formula & space group & system & experiment & method & remark & volume [Å³ per atom] \\
\hline
cubic Mn3Ga & Fm-3m, No. 225 & - & - & PBEsol & - & 11.6 \\
tetragonal VCrPt6 & P4/mmm, No. 123 & +1.5% biaxial strain in the (001) plane & - & r²SCAN & - & 15.0 \\
cubic CuSnSb & F-43m, No. 216 & - & - & PBEsol & - & 22.5 \\
orthorhombic BaCaCd4As4 & Cmmm, No. 65 & - & - & SCAN & - & 25.1 \\
antiperovskite Sc3InN & Pm-3m & - & volume 17.60 Å³/atom (diffraction) & LAK & - & 18.4 \\
Pb2GeO4 & Pmc21 & - & - & MACE-MPA-0 (machine-learned potential) & doubtful: it relaxed to a cell whose proportions differ from the given one's by over 8% & 18.5 \\
orthorhombic antimony selenoiodide & Pnma, No. 62 & +0.75% biaxial strain in the (001) plane & unstrained SbSeI (Pnma): volume 31.15 Å³/atom (diffraction) & rev-vdW-DF2 & - & 32.3 \\
rhombohedral Zr2Co3Ni & R-3m, No. 166 & - & - & SevenNet-l3i5 (machine-learned potential) & - & 13.8 \\
Ba2ZnO3 & Immm & -1% uniaxial strain along [100] & unstrained Ba2ZnO3 (C2/c): volume 17.36 Å³/atom (diffraction) & PBEsol & - & 17.1 \\
trigonal Ba6NiAg & P-31c, No. 163 & - & - & PET-OMat-S (machine-learned potential) & - & 51.5 \\
TiNb2Ru4Al & R-3m & +2% biaxial strain in the (0001) plane & - & SevenNet-0 (machine-learned potential) & - & 15.3 \\
monoclinic CeWO4 & C2/c, No. 15 & - & - & SevenNet-0 (machine-learned potential) & - & 13.5 \\
rhombohedral CaBi2HfO6 & R3, No. 146 & - & - & MACE-MPA-0 (machine-learned potential) & - & 15.4 \\
VPd3 & Pm-3m & - & VPd3 (I4/mmm): volume 14.34 Å³/atom (diffraction) & r2SCAN-L & - & 14.8 \\
trigonal CoAu5In2Bi2 & P3m1, No. 156 & - & - & r²SCAN & - & 21.9 \\
orthorhombic GaIn3AlN5 & Imm2, No. 44 & - & - & HSE06 & - & 13.5 \\